DFT results

Formula  Symmetry  Case  experiment  Theory  Result
L10 PtZn  P4/mmm  -  a = 2.864, c = 3.51 Å (diffraction)  DFT-PBE  lattice constant a 2.875 Å; lattice constant c 3.539 Å; density 14.79 g/cm³; mean distance to the nearest neighbour 2.695 Å; shortest distance between two atoms 2.695 Å
Ga4AlP2Sb3  P1, triclinic  -  -  DFT-PBE  lattice constant a 4.193 Å; lattice constant b 7.233 Å; lattice constant c 9.372 Å; density 4.690 g/cm³; mean distance to the nearest neighbour 2.508 Å; mean distance from P to its 4 nearest neighbours 2.444 Å
TiTaCN  R3m, rhombohedral  S substitutional on N (S_N), 1 in 7  -  DFT-PBEsol  lattice constant a 3.100 Å; lattice constant c 15.29 Å; mean distance from the doped site to its 6 nearest neighbours 2.380 Å; change in volume per atom 3.636 %
InAuSb2  R3m  -  -  DFT-PBE  lattice constant a 4.540 Å; lattice constant c 22.20 Å; density 6.979 g/cm³; mean distance to the nearest neighbour 2.746 Å; shortest distance between two atoms 2.714 Å
NiFe  R-3m, rhombohedral  -  -  DFT-PBEsol  lattice constant a 2.476 Å; lattice constant c 12.20 Å
TiCo2NiSi5  Imm2, orthorhombic  Zr substitutional on Ti (Zr_Ti), 1 in 4  -  DFT-PBEsol  lattice constant a 3.798 Å; lattice constant b 11.55 Å; lattice constant c 5.487 Å; mean distance from the doped site to its 10 nearest neighbours 2.645 Å; change in volume per atom 1.478 %
SnSiC2  P-4m2  N substituting for C, 1 in 16  -  DFT-PBE  lattice constant a 3.311 Å; lattice constant c 4.790 Å; mean distance from the doped site to its 4 nearest neighbours 2.079 Å; change in volume per atom -0.349 %
tetragonal γ-LiAlO2  -  -  a = 5.169, c = 6.267 Å (γ), density = 2.55 g/cm³ (γ)  DFT-PBE  lattice constant a 5.229 Å; lattice constant c 6.303 Å; density 2.541 g/cm³; mean distance to the nearest neighbour 1.822 Å; shortest distance between two atoms 1.775 Å
Ag3Cu5O4  P2/m, monoclinic  -  -  DFT-PBE  lattice constant a 4.384 Å
InAlSb2  R3m  Si substituting for Al, under +0.75% of biaxial strain in the (0001) plane ({111} on the underlying cubic axes), 1 in 7  -  DFT-PBEsol  lattice constant a 4.518 Å; lattice constant c 21.86 Å; mean distance from the doped site to its 4 nearest neighbours 2.689 Å; change in volume per atom -0.042 %
Ti3Co2NiSi3  Amm2  -  -  DFT-PBE  lattice constant a 3.703 Å; lattice constant b 10.44 Å; lattice constant c 6.076 Å
Sc2InN3  P4/mmm, tetragonal  -  -  DFT-r2SCAN  lattice constant a 3.214 Å; lattice constant c 13.74 Å; density 5.775 g/cm³; mean distance to the nearest neighbour 2.249 Å; mean distance from Sc to its 6 nearest neighbours 2.271 Å